DFT results

With GGA-PBEsol, we obtain for Cd2SeTe (P3m1) (-3% uniaxial strain along [1-100]) (remark: doubtful: the gap is so narrow that the bands may be crossed or inverted) a computed electronic band gap of 0.07 eV.
Calculations on ZrTi4Nb3N8 (R3m) (at 10 GPa) with DFT-LDA yield a cell volume per atom of 9.6 Å³ per atom.
With r²SCAN, we obtain for defect chalcopyrite CdGa2Se4 a cell volume per atom of 26.1 Å³ per atom. When it is measured, the volume is 25.28 Å³/atom (diffraction).
Calculations on tantalum oxide (Ta2O5) (Cmmm) with LAK yield a computed direct band gap of 3.534 eV. Experiment gives Ta2O5 (Amm2) a band gap of 4.0 eV (powder, diffuse reflectance).
With GGA-PBEsol, we obtain for Ta4Nb3C7 (R-3m) (+3% biaxial strain in the (0001) plane) a cell volume per atom of 11.4 Å³ per atom.
Calculations on PbGe9 (Imm2) with GGA-PBE (remark: without LO-TO splitting) yield a highest Γ-point phonon frequency of 263 1/cm.
Calculations on indium iron aluminum oxide (In2Fe3AlO9) (Cmcm) with PBE+U yield an enthalpy of formation of -2.03 eV/atom.
Calculations on molybdenum rhenium selenide (MoReSe4) (P-6m2) (in the unit cell of MoReS4) with rVV10 yield a mean NN distance of 2.532 angstrom and a mean Se-site bond distance (CN = 3) of 2.532 angstrom.
With r²SCAN, we obtain for intermetallic Ta3Al5 (Pmmm) (biaxial ε∥ = +1.2%, (010) plane) a cell volume per atom of 16.3 Å³ per atom.
With HSE06@PBE, we obtain for strontium zinc sulfide (Sr2ZnS3) (Pnma) (biaxial ε∥ = -1.2%, (001) plane) a computed direct band gap of 3.526 eV.
Calculations on intermetallic Ba2AgAuBi2 (P-6m2) with DFT-LDA yield a unit cell dimension a of 4.851 angstrom, a length of lattice vector c of 9.040 angstrom, a volumetric mass density of 8.991 g/cc and a mean NN distance of 3.064 angstrom.
Calculations on MoReS3Se (P3m1) (biaxial ε∥ = +1.2%, (0001) plane) with GGA-PBE yield a magnetic moment of 0.05 Bohr magnetons per atom.
With GGA-PBEsol, we obtain for HfTiO4 (P21/c) (+2% uniaxial strain along [100]) a unit cell dimension a of 5.710 angstrom, a unit-cell parameter b of 4.673 angstrom, a length of lattice vector c of 5.645 angstrom, a volumetric mass density of 7.023 g/cc, a mean NN distance of 1.970 angstrom and a shortest bond length from O to its first coordination sphere of 1.943 angstrom. Measurements on unstrained HfTiO4 (Pbcn) find a density of 7.21 g/cm³.
Calculations on Au2ScGaSe4 (P-3m1) with GGA-PBE yield a volumetric mass density of 6.645 g/cc, a mean NN distance of 2.483 angstrom, a unit cell dimension a of 3.941 angstrom, a length of lattice vector c of 15.32 angstrom and a mean Se-site bond distance (CN = 4) of 2.612 angstrom.
Calculations on fluorite-type CoSi2 with DFT-LDA yield a c44 of 96.24 GPa. When CoSi2 (Fm-3m) is measured, the C44 is 84 GPa (single crystal, 298 K, ultrasonic).
With r²SCAN, we obtain for SrSnSi2 (P4/mmm) (at 0.5 GPa) a cell volume per atom of 22.8 Å³ per atom.
With optB88-vdW, we obtain for manganese oxide (Mn3O4) (Fdd2) (under uniaxial strain of -2.4% in the [001] direction) a max. atomic spin moment ms of 4.161 μ_B. In experiments on unstrained Mn3O4 (hausmannite, I41/amd), the ordered moment is 3.25 μB (for Mn, 4.7 K, octahedral B' site).
Calculations on a sheet of SnMgO2 with PBE+D3 (remark: doubtful) yield a CBM depth below vacuum of 0.79 eV.
Calculations on NbSn3O8 (R-3m) (at 2.5 GPa) with GGA-PBEsol yield a cell volume per atom of 10.8 Å³ per atom.
Calculations on sodium iron oxide (NaFeO2) (C2/m) (biaxial ε∥ = -1.5%, (001) plane) with LAK yield a max. atomic spin moment ms of 4.122 μ_B. Experiment gives unstrained NaFeO2 (β, Pna21) an ordered moment of 4.2 μB (for Fe, 290 K).
With LDA (VWN), we obtain for hexagonal Ge2Sb2Te5 (P-3m1) (-1% biaxial strain in the (0001) plane) a computed direct band gap of 0.345 eV. As measured, unstrained Ge2Sb2Te5 (hexagonal, P-3m1) has an optical gap of 0.5 eV.
Calculations on a 2D form of platinum selenide (PtSe2) (ΔL/L0 = +4% along the in-plane direction orthogonal to a shortest lattice vector, other dimensions clamped) with GFN1-xTB (tight binding) yield an E_strained − E_unstrained of 10.33 meV/atom and a uniaxial stress (tension positive) of 2.060 N/m.
With vdW-DF-cx, we obtain for Heusler TiFe2Sn (Fm-3m) (remark: doubtful: the pseudopotential, basis or grid may have caused an error; without LO-TO splitting) a highest Γ-point phonon frequency of 287 1/cm.
Calculations on intermetallic SrEu (Cmmm) (shear strain of +4.5% between the [010] and [001] directions) with PBE+D3(BJ)+U yield a magnetic moment of 0.00 Bohr magnetons per atom.
Calculations on nickel boride (NiB) (P6_3/mmc) (biaxial ε∥ = +3%, (0001) plane) with RPBE yield a cell volume per atom of 9.0 Å³ per atom. As measured, unstrained NiB (Cmcm) has a volume of 8.02 Å³/atom (diffraction).
With GGA-PBE, we obtain for Ta3SbO10 (Pm) (+2.25% uniaxial strain along [010], other dimensions held) an E_strained − E_unstrained of 12.97 meV/atom and a stress along the uniaxial loading direction (positive for tension) of 13.18 GPa.
Calculations on a 2D form of SnGeS4 (in the unit cell of SnGeSe4) with DFT-LDA yield an ionisation energy of 7.18 eV.
Calculations on NiBrI (R3m) with rev-vdW-DF2 yield a computed electronic band gap of 0.18 eV.
Calculations on intermetallic Pt2CuAl (I-4m2) with PET-MAD-S 1.6 (machine-learned potential) yield a lowest ω_opt(Γ) (< 0 if imaginary) of 103.6 1/cm.
Calculations on Si2CGe (P3m1) with GFN1-xTB (tight binding) yield a cell volume per atom of 16.6 Å³ per atom.
With HSE06@PBE, we obtain for SiO2 (C222_1) (biaxial ε∥ = -1%, (001) plane) a computed electronic band gap of 7.55 eV. In the lab, unstrained SiO2 (phase not stated) shows a band gap of 9.0 eV (indirect).
Calculations on Ag5FCl4 (I4/mmm) (biaxial ε∥ = +2%, (100) plane) with GFN1-xTB (tight binding) yield a cell volume per atom of 22.3 Å³ per atom.